| compound | symmetry | system | functional | remark | calculated smallest direct gap [eV] | expt. |
|---|---|---|---|---|---|---|
| cristobalite-type boron phosphate | - | - | GW (G0W0@PBE) | - | 10.47 | - |
| FeAlO$_{3}$ | R32 | at p = 4 GPa | r2SCAN | - | 1.931 | - |
| ordered W$_{0.25}$Mo$_{0.75}$Te$_{2}$ | Pmm2 | biaxially strained by +2% in the (010) plane | LDA | - | 0.768 | - |
| Tl$_{3}$AsS$_{3}$ | R3m | shear strain of +4.5% between the [0001] and [11$\bar{2}$0] directions | B3LYP | - | 1.848 | - |
| Mg$_{2}$ZnO$_{3}$ | P$\bar{3}$m1 | +3% strain along [0001], no Poisson relaxation | HSE06@PBE | - | 4.472 | - |
| InGaPAs | Pm | biaxially strained by -1.5% in the (100) plane | LDA | - | 0.259 | - |
| HfZr$_{2}$TiO$_{8}$ | P$\bar{4}$m2 | - | r2SCAN | - | 2.651 | - |
| Mg2Cd4S3Se3 | P3m1 | at 8 GPa | r2SCAN | - | 1.743 | - |
| GeSn$_{2}$N$_{4}$ | I$\bar{4}$2d | at p = 4 GPa | HSE06@PBE | - | 1.705 | - |
| lanthanum scandate | P3m1 | - | PBEsol | - | 3.777 | LaScO3 (Pnma): band gap 6.0 eV (onset of optical conductivity) |
| strontium indium sulfide | Cccm | - | HSE06@PBE | - | 3.113 | - |
| water | P4$_{2}$nm | - | HSE06@PBE | - | 7.729 | H2O (ice, P63/mmc): optical gap 7.4 eV (ultraviolet absorption edge) |
| Mg$_{2}$GaAl$_{3}$O$_{8}$ | Cm | - | PBE+D3(BJ) | - | 3.412 | - |
| ordered W$_{0.5}$Mo$_{0.5}$O$_{3}$ | P4mm | at p = 1.5 GPa | LDA | doubtful: the gap is so narrow that the bands may be crossed or inverted | 0.129 | - |
| hafnium oxide | Pca2$_{1}$ | - | PBEsol | - | 4.669 | HfO2 (phase not stated): smallest direct gap 5.9 eV |
| CdZnO2 | P3m1 | - | HSE03 | - | 1.024 | - |
| BaCdBiF | P4/nmm | - | HSE06@PBE | - | 0.721 | - |
| GaAlO$_{3}$ | R3c | - | HSE06 | - | 5.489 | GaAlO3 (alloy, R-3c): band gap 6.45 eV (film, XPS energy-loss onset) |
| LiH | Fm-3m | +2% biaxial strain in the (001) plane, other dimensions held | GW (G0W0@PBE) | - | 4.832 | - |
| SnPtS$_{2}$Se$_{2}$ | P3m1 | shear strain of +1.12% between the [11$\bar{2}$0] and [0001] directions | HSE06 | - | 1.592 | - |
| Hf$_{3}$Si$_{3}$N$_{8}$ | Imm2 | - | PBE | - | 1.415 | - |
| Cd2SeTe | P3m1 | - | revPBE | - | 0.377 | - |
| tetragonal BaC2 | I4/mmm | - | PBE | - | 2.322 | - |
| ordered CdS$_{0.5}$Se$_{0.5}$ | P3m1 | - | GW (G0W0@PBEsol) | - | 1.448 | - |